Simulation summary

crystal & symmetry & system & method & remark & result & measured \\
\hline
AuInTe2 & R3m & (11-20) surface, 9.3 Å film & PBE & - & ⟨d$_{NN}$⟩ 2.736 Å; distance between the top and bottom atomic planes of the slab 8.167 Å; smallest interatomic separation 2.640 Å & - \\
beta-GaS & P6$_{3}$/mmc & two-dimensional (2D) nanosheet, 1 layer & PBE+D3 & - & cleavage energy E$_{cl}$ 0.26 J m⁻² & - \\
HfWO$_{4}$ & P4/mmm & neutral tungsten vacancy defect (Vac$_{\mathrm{W}}$), 24-atom cell, from the pure elements & PET-OMAD-S (machine-learned potential) & - & defect formation energy -1.26 eV & - \\
Hf$_{2}$ZrCN$_{2}$ & Pm & - & PBEsol & - & mean density of states in a window of roughly ±0.4 eV centred on E$_{F}$ 0.269 states/eV per atom; ΔE$_{mix}$ vs. P2/m Hf$_{2}$ZrN$_{3}$ and P2/m Hf$_{2}$ZrC$_{3}$ -35.68 meV/atom & - \\
SrBiO2Br & Cmcm & (100) surface, 8.8 Å film & MACE-MPA-0 (machine-learned potential) & - & specific surface energy 0.91 J m⁻² & - \\
thortveitite (Sc$_{2}$Si$_{2}$O$_{7}$) & - & - & LDA & - & static k value 10.1 & - \\
chalcopyrite CuGaSe2 & I-42d & Pb substituting for Cu, under -1.6% of biaxial strain in the (001) plane, 1 in 8 & WC & doubtful: it includes the strain energy of another functional's geometry & substitution energy 1.47 eV & - \\
(11$\bar{2}$0) In$_{2}$GaAl$_{2}$P$_{5}$ surface & R3m & 6.0 Å film & PBE & - & E$_{vac}$ − E$_{CBM}$ 4.80 eV & - \\
ZrSeTe & P3m1 & two-dimensional (2D) nanosheet, 1 layer & PBE & - & mean density of states in a window of roughly ±0.2 eV centred on E$_{F}$ 0.248 states/eV per atom & - \\
(110) LiIrGa$_{2}$ surface & Fm$\bar{3}$m & 8.5 Å film & LDA & - & work function 4.12 eV & - \\
Al$_{2}$Se$_{3}$ & Cc & - & CHGNet 0.3.0 (machine-learned potential) & - & volume per atom 25.6 Å³/atom & volume = 24.63 Å³/atom (diffraction) \\
ordered Sn$_{0.75}$Si$_{0.25}$O$_{2}$ & P2/m & - & PBEsol & - & volume per atom 11.0 Å³/atom & - \\
stishovite (SiO$_{2}$) & - & nitrogen on the oxygen site (N$_{\mathrm{O}}$), 12.5% N & mBJ & - & total spin moment m$_{s}$ of the cell 1 μB; largest atomic spin magnetic moment 0.652 μB & - \\
beta-MoB & Cmcm & - & PBEsol & - & mean density of states in a window of roughly ±0.2 eV centred on E$_{F}$ 0.449 states/eV per atom; average Fermi velocity 5.807 10⁵ m/s & - \\
Cd2Ag2AsPO8 & Amm2 & - & PBEsol & - & effective mass of electrons 0.30 m₀ & - \\
W4MoS10 & Cm & sheet, 1 layer & HSE06+D3(BJ)-ATM & - & IP 6.16 eV & - \\
TiCoSi & Pnma & (100) surface, 9.2 Å film & r2SCAN & doubtful: it includes the strain energy of another functional's geometry & specific surface energy 2.78 J m⁻² & - \\
CdHg$_{2}$Zn$_{2}$Te$_{5}$ & Imm2 & - & PBE & - & volume per atom 33.6 Å³/atom & - \\
(100) D022 VNi$_{3}$ surface & - & 7.1 Å film & PBE & - & specific surface energy 2.65 J m⁻² & - \\
PbSe & Cmcm & two-dimensional (2D) nanosheet, 3 layers & rev-vdW-DF2 & - & E$_{vac}$ − E$_{CBM}$ 3.67 eV & PbSe (Fm-3m): electron affinity = 4.2 eV \\
SnGeSiN$_{4}$ & P2$_{1}$/m & - & r2SCAN & - & volume per atom 13.0 Å³/atom & - \\
BiSbI$_{6}$ & R3 & two-dimensional (2D) nanosheet, 2 layers & PBE+D3(BJ) & - & E$_{vac}$ − E$_{CBM}$ 3.92 eV & - \\
CdZn3O4 & Amm2 & - & MACE-MPA-0+D3(BJ) (machine-learned potential) & - & enthalpy of formation -1.41 eV atom⁻¹ & - \\
ScNbN$_{2}$Br$_{2}$ & - & carbon on the nitrogen site (C$_{\mathrm{N}}$) (site 2 of 2) in a sheet, 12.5% C & PBE & doubtful: the moment doesn't fit the electron count, so bands are partly filled on this k-mesh & total spin moment m$_{s}$ of the cell 0.559 μB; largest atomic spin magnetic moment 0.281 μB & - \\